Computed values

We ran MACE-MPA-0 (machine-learned potential) on Zr3V2N5 (No. 71) and found that its arithmetic mean of the Voigt and Reuss shear moduli is 109.0 GPa, its aggregate Young's modulus Y (VRH) is 281.2 GPa, its VRH Poisson's ratio is 0.289, its longitudinal sound velocity v_l (polycrystalline) is 7.420 km/s, its speed of sound (shear waves, polycrystal) is 4.039 km/s and its Debye temperature (elastic) is 601.9 K. When Cu2ScAlO4 (No. 2) (keeping the Cu2InAlO4 lattice) is calculated with SevenNet-0+D3(BJ) (machine-learned potential), the arithmetic mean of the Voigt and Reuss shear moduli is 57.49 GPa, the aggregate Young's modulus Y (VRH) is 149.5 GPa, the VRH Poisson's ratio is 0.300, the longitudinal sound velocity v_l (polycrystalline) is 6.643 km/s, the speed of sound (shear waves, polycrystal) is 3.550 km/s and the Debye temperature (elastic) is 516.1 K. When zinc-blende SiGe (No. 216) (under 4 GPa) is calculated with GFN1-xTB (tight binding), the arithmetic mean of the Voigt and Reuss shear moduli is 40.39 GPa, the aggregate Young's modulus Y (VRH) is 106.7 GPa, the elastic modulus C11 is 136.5 GPa, the elastic modulus C12 is 80.14 GPa and the elastic modulus C44 is 51.42 GPa. When gallium(III) phosphide (GaP) is calculated with AM05, the arithmetic mean of the Voigt and Reuss shear moduli is 54.01 GPa, the aggregate Young's modulus Y (VRH) is 133.2 GPa, the elastic modulus C11 is 134.6 GPa, the elastic modulus C12 is 57.27 GPa and the elastic modulus C44 is 67.57 GPa. When it is measured, the shear modulus is 56.5 GPa, the Young's modulus is 142 GPa, the C11 is 140 GPa, the C12 is 62.5 GPa (cubic, single crystal) and the C44 is 70.47 GPa (single crystal, 300 K). We ran MACE-MPA-0 (machine-learned potential) on LaGa3 (No. 221) and found that its arithmetic mean of the Voigt and Reuss shear moduli is 39.23 GPa, its aggregate Young's modulus Y (VRH) is 95.46 GPa, its elastic modulus C11 is 100.0 GPa, its elastic modulus C12 is 34.23 GPa, its elastic modulus C44 is 44.13 GPa and its VRH Poisson's ratio is 0.217. We ran PET-MAD-S 1.6 (machine-learned potential) on InAlN2 (No. 123) and found that its arithmetic mean of the Voigt and Reuss shear moduli is 144.9 GPa, its aggregate Young's modulus Y (VRH) is 357.4 GPa, its elastic modulus C11 is 454.8 GPa, its elastic modulus C12 is 56.37 GPa, its elastic modulus C13 is 160.2 GPa and its elastic modulus C33 is 347.5 GPa. We ran DFT (PBE) on HgCdSeTe (No. 160) (keeping the HgZnSeTe lattice) (remark: doubtful) and found that its arithmetic mean of the Voigt and Reuss shear moduli is 8.66 GPa, its aggregate Young's modulus Y (VRH) is 24.81 GPa, its elastic modulus C11 is 77.87 GPa, its elastic modulus C12 is 55.93 GPa, its elastic modulus C13 is 50.36 GPa and its elastic modulus C33 is 85.50 GPa. When indium(III) phosphide (InP) is calculated with DFT (PBE), the arithmetic mean of the Voigt and Reuss shear moduli is 31.32 GPa, the aggregate Young's modulus Y (VRH) is 79.94 GPa, the elastic modulus C11 is 86.87 GPa, the elastic modulus C12 is 45.80 GPa and the elastic modulus C44 is 41.57 GPa. As measured, it has a shear modulus of 36.5 GPa (zincblende, isotropic polycrystal average), a Young's modulus of 95 GPa (polycrystal), a C11 of 102.2 GPa (zinc-blende, single crystal, 298 K, average of three measurements, ultrasound velocity), a C12 of 57.6 GPa (cubic ZnS structure) and a C44 of 45.6 GPa (298 K). We ran SevenNet-l3i5+D3(BJ) (machine-learned potential) on InGaP2 (No. 156) and found that its arithmetic mean of the Voigt and Reuss shear moduli is 32.45 GPa, its aggregate Young's modulus Y (VRH) is 83.17 GPa, its elastic modulus C11 is 105.4 GPa, its elastic modulus C12 is 39.10 GPa, its elastic modulus C13 is 37.51 GPa and its elastic modulus C33 is 135.6 GPa. When Ag6Al5GaO12 (No. 162) is calculated with MACE-MPA-0 (machine-learned potential), the arithmetic mean of the Voigt and Reuss shear moduli is 66.91 GPa, the aggregate Young's modulus Y (VRH) is 175.5 GPa, the elastic modulus C11 is 261.6 GPa, the elastic modulus C12 is 87.25 GPa, the elastic modulus C13 is 67.65 GPa and the elastic modulus C33 is 461.4 GPa. When In2AlGaS6 (No. 187) is calculated with SevenNet-0 (machine-learned potential), the arithmetic mean of the Voigt and Reuss shear moduli is 19.61 GPa, the aggregate Young's modulus Y (VRH) is 53.90 GPa, the elastic modulus C11 is 92.54 GPa, the elastic modulus C12 is 71.64 GPa, the elastic modulus C13 is 52.11 GPa and the elastic modulus C33 is 108.0 GPa. We ran GFN1-xTB (tight binding) on niobium metal (Nb) and found that its arithmetic mean of the Voigt and Reuss shear moduli is 35.40 GPa, its aggregate Young's modulus Y (VRH) is 95.01 GPa, its elastic modulus C11 is 141.2 GPa, its elastic modulus C12 is 79.63 GPa and its elastic modulus C44 is 38.85 GPa. Experiment gives it a shear modulus of 37.5 GPa (bcc), a Young's modulus of 105 GPa (bcc), a C11 of 242 GPa (bcc), a C12 of 132 GPa (bcc) and a C44 of 28.7 GPa (bcc, single crystal, adiabatic). When YAlN2 (P4/mmm) is calculated with PET-MAD-S 1.6 (machine-learned potential), the arithmetic mean of the Voigt and Reuss shear moduli is 139.4 GPa, the aggregate Young's modulus Y (VRH) is 330.4 GPa, the elastic modulus C11 is 367.7 GPa, the elastic modulus C12 is 66.66 GPa, the elastic modulus C13 is 87.52 GPa and the elastic modulus C33 is 356.1 GPa. When In2Ga3AlN6 (Pm) is calculated with GFN1-xTB (tight binding), the arithmetic mean of the Voigt and Reuss shear moduli is 41.98 GPa, the aggregate Young's modulus Y (VRH) is 108.9 GPa, the VRH Poisson's ratio is 0.297, the Vickers hardness (empirical model) is 6.338 GPa, the longitudinal sound velocity v_l (polycrystalline) is 5.214 km/s and the speed of sound (shear waves, polycrystal) is 2.800 km/s. We ran Stillinger-Weber (force field) on ZnHgSSe (No. 160) and found that its arithmetic mean of the Voigt and Reuss shear moduli is 28.27 GPa, its aggregate Young's modulus Y (VRH) is 74.82 GPa, its elastic modulus C11 is 110.9 GPa, its elastic modulus C12 is 51.21 GPa, its elastic modulus C13 is 48.58 GPa and its elastic modulus C33 is 117.2 GPa. We ran MACE-MPA-0 (machine-learned potential) on VW2Mo3C6 (No. 156) and found that its arithmetic mean of the Voigt and Reuss shear moduli is 188.0 GPa, its aggregate Young's modulus Y (VRH) is 489.1 GPa, its elastic modulus C11 is 651.5 GPa, its elastic modulus C12 is 255.0 GPa, its elastic modulus C13 is 267.4 GPa and its elastic modulus C33 is 828.5 GPa. We ran PET-OMat-S (machine-learned potential) on HfVTiN3 (No. 164) (ordered P-3m1 structure with 33% unlike-atom pairs) and found that its arithmetic mean of the Voigt and Reuss shear moduli is 135.8 GPa, its aggregate Young's modulus Y (VRH) is 344.2 GPa, its maximum zone-centre phonon frequency ω_max of the modelled cell is 574.7 1/cm, its configurational energy (P3m1 ordering taken as zero) is 5.510 meV/atom, its VRH Poisson's ratio is 0.268 and its longitudinal sound velocity v_l (polycrystalline) is 6.992 km/s. When In6AlP7 (No. 160) is calculated with PET-MAD-S 1.6 (machine-learned potential), the arithmetic mean of the Voigt and Reuss shear moduli is 31.83 GPa, the aggregate Young's modulus Y (VRH) is 82.40 GPa, the elastic modulus C11 is 116.4 GPa, the elastic modulus C12 is 45.81 GPa, the elastic modulus C13 is 37.55 GPa and the elastic modulus C33 is 126.6 GPa. We ran GFN1-xTB (tight binding) on Ni4Si3Ge (No. 6) (remark: doubtful: it relaxed to a cell whose proportions differ from the given one's by over 8%) and found that its arithmetic mean of the Voigt and Reuss shear moduli is 24.05 GPa, its aggregate Young's modulus Y (VRH) is 66.30 GPa, its VRH Poisson's ratio is 0.379, its longitudinal sound velocity v_l (polycrystalline) is 4.572 km/s, its speed of sound (shear waves, polycrystal) is 2.022 km/s and its Debye temperature (elastic) is 283.1 K. We ran DFT (PBEsol) on zinc-blende cadmium(II) oxide and found that its arithmetic mean of the Voigt and Reuss shear moduli is 15.77 GPa, its aggregate Young's modulus Y (VRH) is 45.04 GPa, its elastic modulus C11 is 113.4 GPa, its elastic modulus C12 is 100.7 GPa, its elastic modulus C44 is 28.46 GPa and its VRH Poisson's ratio is 0.428. We ran Stillinger-Weber (force field) on HgZn5STe5 (P3m1) and found that its arithmetic mean of the Voigt and Reuss shear moduli is 21.05 GPa, its aggregate Young's modulus Y (VRH) is 56.35 GPa, its elastic modulus C11 is 86.22 GPa, its elastic modulus C12 is 45.99 GPa, its elastic modulus C13 is 41.59 GPa and its elastic modulus C33 is 93.11 GPa. We ran PET-OMAD-S+D3(BJ) (machine-learned potential) on Al4SbAs3 (P-43m) and found that its arithmetic mean of the Voigt and Reuss shear moduli is 33.98 GPa, its aggregate Young's modulus Y (VRH) is 87.15 GPa, its elastic modulus C11 is 96.34 GPa, its elastic modulus C12 is 51.98 GPa and its elastic modulus C44 is 45.23 GPa. When cubic strontium titanium oxide is calculated with DFT-LDA, the arithmetic mean of the Voigt and Reuss shear moduli is 127.5 GPa, the aggregate Young's modulus Y (VRH) is 315.6 GPa, the elastic modulus C11 is 379.2 GPa, the elastic modulus C12 is 110.5 GPa and the elastic modulus C44 is 123.2 GPa. When it is measured, the shear modulus is 115 GPa, the Young's modulus is 285 GPa, the C11 is 316 GPa (cubic perovskite), the C12 is 102.5 GPa (cubic, single crystal) and the C44 is 122 GPa (cubic perovskite, single crystal, 300 K, resonant ultrasound spectroscopy). We ran DFT (PBEsol) on sodium arsenide (Na3As) (No. 194) and found that its arithmetic mean of the Voigt and Reuss shear moduli is 13.97 GPa, its aggregate Young's modulus Y (VRH) is 35.01 GPa, its elastic modulus C11 is 46.57 GPa, its elastic modulus C12 is 19.32 GPa, its elastic modulus C13 is 5.93 GPa and its elastic modulus C33 is 56.95 GPa. We ran DFT-LDA on strontium stannate (SrSnO3) (No. 221) (keeping the SrTiO3 lattice) and found that its arithmetic mean of the Voigt and Reuss shear moduli is 144.3 GPa, its aggregate Young's modulus Y (VRH) is 374.1 GPa, its elastic modulus C11 is 600.2 GPa, its elastic modulus C12 is 160.0 GPa and its elastic modulus C44 is 108.0 GPa. When Ta2NbC3 (C2/m) is calculated with SevenNet-l3i5 (machine-learned potential), the arithmetic mean of the Voigt and Reuss shear moduli is 159.2 GPa and the aggregate Young's modulus Y (VRH) is 408.7 GPa. We ran vdW-DF-cx on cubic titania (No. 225) and found that its arithmetic mean of the Voigt and Reuss shear moduli is 83.61 GPa, its aggregate Young's modulus Y (VRH) is 226.9 GPa, its elastic modulus C11 is 622.5 GPa, its elastic modulus C12 is 84.65 GPa and its elastic modulus C44 is 27.63 GPa. In experiments on TiO2 (phase not stated), the shear modulus is 111 GPa and the Young's modulus is 280 GPa (typical, dense ceramic). When PbGe9 (No. 44) is calculated with SevenNet-l3i5 (machine-learned potential), the arithmetic mean of the Voigt and Reuss shear moduli is 21.09 GPa, the aggregate Young's modulus Y (VRH) is 56.04 GPa, the VRH Poisson's ratio is 0.328, the longitudinal sound velocity v_l (polycrystalline) is 3.834 km/s, the speed of sound (shear waves, polycrystal) is 1.938 km/s and the Debye temperature (elastic) is 219.9 K. When zinc(II) oxide (ZnO) is calculated with PBE+D3(BJ), the arithmetic mean of the Voigt and Reuss shear moduli is 39.29 GPa, the aggregate Young's modulus Y (VRH) is 107.5 GPa, the energy difference ΔE with respect to the zincblende phase is -6.27 meV/atom, the VRH Poisson's ratio is 0.368 and the longitudinal sound velocity v_l (polycrystalline) is 5.797 km/s. Measurements on ZnO (P63mc) find a shear modulus of 45.5 GPa (298 K, isotropic average from single-crystal elastic constants), a Young's modulus of 127 GPa, a Poisson's ratio of 0.357 (wurtzite, single crystal, 293 K, Hill average from single-crystal constants, ultrasonic pulse) and a longitudinal speed of sound of 6.4 km/s (zincite). When Co4Ni4Si3Ge (No. 6) is calculated with PET-OMat-S (machine-learned potential), the arithmetic mean of the Voigt and Reuss shear moduli is 80.15 GPa and the aggregate Young's modulus Y (VRH) is 212.1 GPa. When Ta2NbWO8 (C2/m) is calculated with PET-OMat-S (machine-learned potential), the arithmetic mean of the Voigt and Reuss shear moduli is 76.52 GPa, the aggregate Young's modulus Y (VRH) is 203.4 GPa, the VRH Poisson's ratio is 0.329, the longitudinal sound velocity v_l (polycrystalline) is 5.913 km/s, the speed of sound (shear waves, polycrystal) is 2.984 km/s and the Debye temperature (elastic) is 431.0 K. We ran MACE-MPA-0 (machine-learned potential) on CaPbSn2O6 (P4/mmm) and found that its arithmetic mean of the Voigt and Reuss shear moduli is 80.96 GPa, its aggregate Young's modulus Y (VRH) is 205.6 GPa, its elastic modulus C11 is 274.9 GPa, its elastic modulus C12 is 86.95 GPa, its elastic modulus C13 is 84.75 GPa and its elastic modulus C33 is 275.5 GPa.